Simulation summary

compound	symmetry	system	theory	result	lab value
ClNNaTi	R3m	-	DFT-PBEsol	density 3.427 g/cm³; mean distance to the nearest neighbour 2.308 Å; lattice constant a 3.243 Å; lattice constant c 19.20 Å; mean distance from the Cl site to its 15 nearest neighbours 3.037 Å	-
As6BIn3Y2	Cm	-	DFT-PBE	density 5.066 g/cm³; mean distance to the nearest neighbour 2.512 Å; lattice constant a 15.10 Å; lattice constant b 4.240 Å; lattice constant c 10.14 Å; β of the conventional cell 97.27 °	-
rock-salt LaP	-	-	DFT-PBEsol	density 5.270 g/cm³; mean distance to the nearest neighbour 2.991 Å; lattice constant a 5.982 Å; mean distance from the P site to its 6 nearest neighbours 2.991 Å	density = 5.18 g/cm³ (cubic), a = 6.035 Å (B1)
O2SeSnTi	Pmm2	-	DFT-PBEsol	density 5.351 g/cm³; mean distance to the nearest neighbour 2.121 Å; lattice constant a 3.662 Å; lattice constant b 5.074 Å; mean distance from the Sn site to its 2 nearest neighbours 2.704 Å	-
Au3Pd	Pmmn	-	DFT-PBE	density 16.78 g/cm³; mean distance to the nearest neighbour 2.857 Å; lattice constant a 4.815 Å; lattice constant b 5.770 Å; lattice constant c 4.969 Å; mean distance from the Pd site to its 12 nearest neighbours 2.899 Å	-
LaSb2Y	P4/mmm	-	DFT-r2SCAN	density 5.981 g/cm³; mean distance to the nearest neighbour 3.195 Å; lattice constant a 4.525 Å; lattice constant c 6.389 Å; mean distance from the Sb site to its 6 nearest neighbours 3.198 Å	-
A15 IrNb3	-	+1.2% equibiaxial strain in (001)	DFT-r2SCAN	density 11.28 g/cm³; mean distance to the nearest neighbour 2.658 Å; shortest distance from Ir to its first shell of neighbours 2.869 Å; longest distance from Ir to its first shell of neighbours 2.912 Å; strain normal to the (001) plane -0.662 %	unstrained IrNb3 (Pm-3n): density = 11.52 g/cm³
BiSbTl2	P4/mmm	-	PBE+D3(BJ)	density 10.39 g/cm³; mean distance to the nearest neighbour 3.345 Å; lattice constant a 4.730 Å; lattice constant c 5.282 Å; mean distance from the Tl site to its 12 nearest neighbours 3.478 Å	-
O4SiZr	Cmmm	-	DFT (LDA)	density 5.019 g/cm³; mean distance to the nearest neighbour 1.841 Å; lattice constant a 6.337 Å; lattice constant b 6.506 Å; lattice constant c 2.942 Å; mean distance from the Zr site to its 6 nearest neighbours 2.059 Å	O4SiZr (phase not stated): density = 4.7 g/cm³
hexagonal close-packed Al	-	starting from hexagonal close packing	DFT-PBEsol	density 2.746 g/cm³; mean distance to the nearest neighbour 2.841 Å; lattice constant a 2.841 Å; lattice constant c 4.671 Å; shortest distance from Al to another atom 2.841 Å	Al (fcc, Fm-3m): density = 2.7 g/cm³
InS	R3m	-	PBE+D3(BJ)	density 4.657 g/cm³; mean distance to the nearest neighbour 2.533 Å; lattice constant a 3.880 Å; lattice constant c 24.10 Å; mean distance from the S site to its 3 nearest neighbours 2.533 Å	InS (orthorhombic, Pnnm): density = 5.2 g/cm³ (298 K)
MoNb2S8V	Pm	-	DFT-PBEsol	density 4.680 g/cm³; mean distance to the nearest neighbour 2.372 Å; lattice constant a 6.067 Å; lattice constant b 3.206 Å; lattice constant c 10.75 Å; β of the conventional cell 90.26 °	-
Pt5SnSi	P4/mmm	-	DFT (LDA)	density 17.14 g/cm³; mean distance to the nearest neighbour 2.540 Å; lattice constant a 3.948 Å; lattice constant c 6.977 Å; mean distance from the Sn site to its 12 nearest neighbours 2.831 Å	-
AlBi2LuO6	P4/mmm	-	DFT-PBEsol	density 9.319 g/cm³; mean distance to the nearest neighbour 2.086 Å; lattice constant a 4.046 Å; lattice constant c 7.792 Å; mean distance from the Lu site to its 6 nearest neighbours 2.058 Å	-
half-Heusler MnNiSb	F-43m	uniaxially strained by +2.4% along [001]	DFT-PBEsol	density 7.885 g/cm³; mean distance to the nearest neighbour 2.526 Å; shortest distance from Mn to its first shell of neighbours 2.526 Å; longest distance from Mn to its first shell of neighbours 2.526 Å; mean transverse strain -0.780 %	unstrained MnNiSb (C1_b half-Heusler, F-43m): density = 7530 kg/m³
PbAl2SnO6	Fm-3m	-	DFT-PBEsol	density 7.542 g/cm³; mean distance to the nearest neighbour 2.026 Å; lattice constant a 7.483 Å; mean distance from the Al site to its 6 nearest neighbours 1.871 Å	-
Al7As3P4	R3m	-	DFT-PBE	density 2.902 g/cm³; mean distance to the nearest neighbour 2.404 Å; lattice constant a 3.960 Å; lattice constant c 67.93 Å; mean distance from the Al site to its 4 nearest neighbours 2.426 Å	-
Mg2SiO4	P-3m1	at 7.5 GPa	DFT-r2SCAN	density 3.394 g/cm³; mean distance to the nearest neighbour 1.747 Å; shortest distance from Mg to another atom 2.002 Å	Mg2SiO4 (forsterite, Pnma) at ambient pressure: density = 3.22 g/cm³ (theoretical density)
fcc Co	-	-	DFT-PBEsol	density 9.380 g/cm³; mean distance to the nearest neighbour 2.453 Å; lattice constant a 3.469 Å; mean distance from the Co site to its 12 nearest neighbours 2.453 Å	density = 8.8 g/cm³ (fcc, 298 K), a = 3.545 Å (α, fcc, above 422 C)
fluorite O2Ti	Fm-3m	-	DFT-PBEsol	density 4.857 g/cm³; mean distance to the nearest neighbour 2.070 Å; lattice constant a 4.780 Å; mean distance from the Ti site to its 8 nearest neighbours 2.070 Å	O2Ti (rutile, P42/mnm): density = 4.25 g/cm³ (from X-ray cell)
ordered Sn0.5Ge0.5	P63/mmc	pressurized to 6 GPa	DFT-PBE	density 7.045 g/cm³; mean distance to the nearest neighbour 2.839 Å; shortest distance from Sn to another atom 2.839 Å	-
Ge3Hf3N8	Pm	-	DFT-PBEsol	density 7.067 g/cm³; mean distance to the nearest neighbour 1.911 Å; lattice constant a 8.293 Å; lattice constant b 3.265 Å; lattice constant c 8.334 Å; β of the conventional cell 115.7 °	-
stannite-type Cu2MnS4Sn	-	-	DFT-PBEsol	density 4.541 g/cm³; mean distance to the nearest neighbour 2.306 Å; lattice constant a 5.418 Å; lattice constant c 10.69 Å; mean distance from the S site to its 4 nearest neighbours 2.338 Å	density = 4.343 g/cm³ (tetragonal, X-ray density), a = 5.514, c = 10.789 Å (single crystal, 15.2 K, single-crystal neutron diffraction)
Cl6K2W	Fm-3m	-	DFT-PBEsol	density 3.465 g/cm³; mean distance to the nearest neighbour 2.594 Å; lattice constant a 9.690 Å; mean distance from the K site to its 12 nearest neighbours 3.427 Å	a = 9.88 Å (K2PtCl6 type)
bct Sn	I4/mmm	-	DFT-PBEsol	density 7.552 g/cm³; mean distance to the nearest neighbour 3.251 Å; lattice constant a 3.570 Å; lattice constant c 4.095 Å; mean distance from the Sn site to its 12 nearest neighbours 3.357 Å	a = 3.182, c = 5.831 Å (diffraction); Sn (white tin, I41/amd): density = 7.3 g/cm³ (293 K)
Co8Nb2TaW	R3m	AFM stacking of FM (11-20) layers	DFT-PBE	density 11.32 g/cm³; mean distance to the nearest neighbour 2.483 Å	-
AgMn3Zn2	Cmmm	-	DFT-PBEsol	density 8.115 g/cm³; mean distance to the nearest neighbour 2.645 Å; lattice constant a 3.842 Å; lattice constant c 3.720 Å; mean distance from the Ag site to its 12 nearest neighbours 2.706 Å	-
NaLaPb2O6	I-42m	-	DFT-r2SCAN	density 7.715 g/cm³; mean distance to the nearest neighbour 2.234 Å; lattice constant a 5.807 Å; lattice constant c 8.582 Å; mean distance from the Pb site to its 6 nearest neighbours 2.154 Å	-
AsO6Pb2Sc	Fm-3m	-	DFT-PBE	density 8.272 g/cm³; mean distance to the nearest neighbour 2.090 Å; lattice constant a 7.969 Å; mean distance from the As site to its 6 nearest neighbours 1.880 Å	-
AuCuO8Re2	I-4	-	DFT-PBEsol	density 8.194 g/cm³; mean distance to the nearest neighbour 1.832 Å; lattice constant a 5.489 Å; lattice constant c 10.23 Å; mean distance from the Cu site to its 8 nearest neighbours 2.445 Å	-
Nb5Co11	P4mm	-	DFT-PBEsol	density 9.555 g/cm³; mean distance to the nearest neighbour 2.532 Å; lattice constant a 3.680 Å; lattice constant c 14.28 Å; mean distance from the Nb site to its 12 nearest neighbours 2.590 Å	-
C2SiTi	Pmm2	-	DFT-PBEsol	density 3.745 g/cm³; mean distance to the nearest neighbour 1.779 Å; lattice constant a 2.561 Å; lattice constant b 2.940 Å; lattice constant c 5.887 Å; mean distance from the Ti site to its 2 nearest neighbours 2.143 Å	-